We ran DFT-r2SCAN on RhNbO4 in Pca21 and found that its magnetization M is 0.00 Bohr magnetons per atom.
When AgInAl2As2S2 in P-4m2 is calculated with r2SCAN+rVV10, the magnetization M is 0.00 Bohr magnetons per atom.
When FeGa(AsO4)2 in C2 is calculated with r2SCAN+U (remark: the magnetic order is undecided), the magnetization M is 0.42 Bohr magnetons per atom.
When HgGaS2Cl in I-4 is calculated with r2SCAN+rVV10, the magnetization M is 0.00 Bohr magnetons per atom.
We ran DFT-r2SCAN on Ag2AlTe3 in Cc and found that its magnetization M is 0.00 Bohr magnetons per atom.
When NaSr5GeSe5 in Pm is calculated with r2SCANh, the magnetization M is 0.00 Bohr magnetons per atom.
We ran DFT-r2SCAN on BiRh3O6 in C2/m and found that its magnetization M is 0.00 Bohr magnetons per atom.
We ran DFT-r2SCAN on YTh2N2 in P-3m1 and found that its magnetization M is 0.18 Bohr magnetons per atom.
We ran DFT-r2SCAN on Ni3Si in P63/mmc and found that its magnetization M is 0.00 Bohr magnetons per atom.
We ran DFT-r2SCAN on Na2Li9MgGeV11O36 in P1 and found that its magnetization M is 0.00 Bohr magnetons per atom.
When Ce2CuGa3 in P6/mmm is calculated with DFT-r2SCAN, the magnetization M is 0.01 Bohr magnetons per atom.
We ran DFT-r2SCAN on CeSi in Pnma (remark: the magnetic order is undecided) and found that its magnetization M is 0.00 Bohr magnetons per atom. Experiment gives it a saturation moment per atom of 0.875 μB (orthorhombic FeB-type, single crystal).
When ZrAuGa in P63mc is calculated with DFT-r2SCAN, the magnetization M is 0.00 Bohr magnetons per atom.
When La2OCl4 in P21/m is calculated with DFT-r2SCAN, the magnetization M is 0.00 Bohr magnetons per atom.
We ran DFT-r2SCAN on DyPaO4 in R-3m (remark: 4f moments left out) and found that its magnetization M is 0.00 Bohr magnetons per atom.
We ran DFT-r2SCAN on BiGaWO6 in P31c and found that its magnetization M is 0.00 Bohr magnetons per atom.